Simulation summary

Formula	Symmetry	System	experiment	Theory	Remark	Result
ordered W0.75Mo0.25S2	#44	-1% uniaxial deformation along [100]	-	GFN1-xTB (tight binding)	-	harmonic mean of the directional hole effective masses 1.023 m0
ordered Hf0.5Zr0.5O2	#115	-	-	r²SCAN	-	harmonic mean of the directional hole effective masses 1.161 m0
Ta2O5	Pmm2	+2.25% shear strain between [001] and [100]	-	PET-OMat-S (machine-learned potential)	-	E_strain 1.406 meV atom⁻¹; tangential stress 1.580 GPa
GaInPSb	#160	-	-	PET-OMat-S (machine-learned potential)	-	volume per atom 28.4 Å³/atom
SiO2 (silica)	#181	ε_biax = -3.6% in the (11-20) plane	unstrained SiO2 (P6222): volume = 13.23 Å³/atom (diffraction)	SevenNet-l3i5+D3(BJ) (machine-learned potential)	-	volume per atom 13.4 Å³/atom
ordered CdS0.5Se0.5	#8	Cm ordering, 50% unlike pairs	-	PET-OMAD-S (machine-learned potential)	-	total energy with respect to the Cm configuration with 44% unlike-atom pairs -0.964 meV atom⁻¹
RhRu11	#25	-	-	GGA-PBE	-	mass density 12.21 g/cc; avg. NN distance r_NN 2.646 Å; unit cell dimension a 2.722 Å; b-axis lattice constant 12.88 Å; c-axis length 4.713 Å; average distance from the Rh site to its 12 nearest neighbors 2.700 Å
O5WZr	#6	ε_biax = -1% in the (001) plane	-	GGA-PBEsol	-	harmonic mean of the directional hole effective masses 1.909 m0; E_strain 3.060 meV atom⁻¹; ⟨σ_∥⟩ (tension positive) -3.255 GPa
ordered Mo0.75W0.25S2	#44	ε_biax = +1.5% in the (010) plane	-	PBE+D3(BJ)	-	calculated bandgap 0.74 eV
MgCdSn2O6	R3	-0.5% biaxial strain in the (0001) plane	-	SevenNet-0+D3(BJ) (machine-learned potential)	-	E_strain 0.562 meV atom⁻¹; ⟨σ_∥⟩ (tension positive) -1.465 GPa
HfO8Ti2W	#65	-2% uniaxial deformation along [100]	-	GGA-PBEsol	doubtful	volume per atom 10.9 Å³/atom
Al3FeNi3Zn	#99	-	-	GGA-PBE	-	volume per atom 12.0 Å³/atom
PbHg2I6	R3m	-	-	PBE+D3(BJ)	-	volume per atom 37.6 Å³/atom
GaIn3SSe3	#156	-	-	r2SCAN+D3(BJ)	-	volume per atom 27.4 Å³/atom
PbSnO3 (lead metastannate)	#99	at the lattice parameters of PbTiO3	-	rev-vdW-DF2	-	B_0 192 GPa
HfO8SiTi2	#47	external pressure of 7.5 GPa	-	PET-OMat-S (machine-learned potential)	-	volume per atom 10.3 Å³/atom
WMo2Si6	C222	+0.75% biaxial strain in the (010) plane	-	GGA-PBE	-	E_strain 2.272 meV atom⁻¹; ⟨σ_∥⟩ (tension positive) 3.577 GPa
Sb2Se2Te	#166	ε_biax = +1% in the (0001) plane	-	PET-OMAD-S+D3(BJ) (machine-learned potential)	without LO-TO splitting	top zone-centre optical mode 182 cm⁻¹
Ba2HfMnO6	#123	-	-	DFT-LDA	not the ground state	maximum spin magnetic moment on a single atom 2.466 μB
Pb5STe4	I4/mmm	at 1 GPa	-	GGA-PBE	-	relative volume change -2.367 %
MoS3 (molybdenum trisulfide)	-	nanosheet, uniaxial strain ε_xx = +0.75%, x ∥ shortest lattice vector	-	HSE	doubtful: the cells may differ in a second way, such as a distortion that only some of them made, so their differences needn't come from the stated change	E_vac − E_CBM 5.14 eV
MnNiP2S6	#5	ε_biax = +1.2% in the (001) plane	-	rev-vdW-DF2	-	unit cell dimension a 5.954 Å; b-axis lattice constant 10.32 Å; c-axis length 6.589 Å; mass density 3.160 g/cc; avg. NN distance r_NN 2.144 Å; minimum first-shell coordination distance d_min of S 2.053 Å
B4Fe3LaO12	#5	-	-	PBE+U	-	unit cell dimension a 7.621 Å; b-axis lattice constant 9.716 Å; c-axis length 6.171 Å; conventional unit cell angle β 112.4 °
Hf3ZrO8	Cmmm	at 2.5 GPa	-	PBE0@PBE	-	calculated bandgap 6.14 eV